| formula | symmetry | measured | functional | volume per atom [Å3/atom] |
|---|---|---|---|---|
| half-Heusler HfPdSn | - | volume = 20.83 Å³/atom (diffraction) | AM05 | 20.6 |
| Dy1 O4 V1 | I4_1/amd | volume = 13.42 Å³/atom (diffraction) | DFT-PBEsol | 13.1 |